Within HSE06 with spin-orbit coupling, AgZnGaSe3 in I-42d is found to have a ΔE_g (smallest vertical gap minus band gap, HSE06 with SOC) of 0.00 eV and a decrease in the HSE06 bandgap on including SOC of 0.08 eV.
Within r2SCAN+rVV10, tetragonal Ag2MgGeSe4 in I-4 is found to have a net magnetization of 0.00 μ_B/atom.
Within r2SCAN+rVV10, the (0001) surface of rhombohedral Sb2SiSe4 in R-3m is found to have a surface energy σ of 0.16 J/m².
orthorhombic AlVMoO7 in Pnma was studied in DFT (r2SCAN), where its high-frequency dielectric constant ε_∞ equals 3.42, its wavenumber of the lowest optical phonon at the Γ point equals 42 1/cm and its highest zone-centre phonon wavenumber with the longitudinal-optical (LO) correction equals 1093 1/cm.
orthorhombic RbAu3Ga2 in Pnma was studied in DFT (r2SCAN), where its V/N equals 22.2 Å³/atom. In the lab, it shows a volume of 21.82 Å³/atom (293 K, diffraction).
Within DFT (r2SCAN), rhombohedral Cs2Zr(BO3)2 in R-3m is found to have a net magnetization of 0.00 μ_B/atom.
Within r2SCAN+rVV10, cubic Er2CuAl in Fm-3m is found to have a formation energy from the elements of -0.33 eV/atom.
Within DFT (r2SCAN), orthorhombic Ca5Ga2As6 in Pbam is found to have a net magnetization of 0.00 μ_B/atom.
cubic ZrIr2 in Fd-3m was studied in DFT (r2SCAN), where its formation energy from the elements equals -0.74 eV/atom.
Within DFT (r2SCAN), the (100) surface of orthorhombic TiMoN2 in Pnma is found to have a vacuum work function of 3.61 eV.
Within DFT (r2SCAN), the (011) surface of orthorhombic Tb2Ir2Cu in Immm is found to have a vacuum work function of 3.95 eV.
Within DFT (r2SCAN), the (331) surface of cubic CoAl2 in Fm-3m (no spin) is found to have a surface energy σ of 1.70 J/m².
monoclinic SnTe5 in P2/m was studied in r2SCAN+rVV10, where its K_0 equals 39 GPa.
RbAg2SbS4 in P3221 was studied in DFT (r2SCAN), where its mass per unit volume equals 4.25 g/cm^3, its energy above the convex hull of competing phases equals -7 meV per atom and its cohesive energy (E_coh) equals 3.11 eV/atom.
The (110) surface of tetragonal Sc4Ni3Ru in P4/mmm (no spin) was studied in DFT (r2SCAN), where its surface energy σ equals 1.69 J/m².
Within DFT (r2SCAN), monoclinic HfZr32Te31 in Cm is found to have a net magnetization of 0.00 μ_B/atom.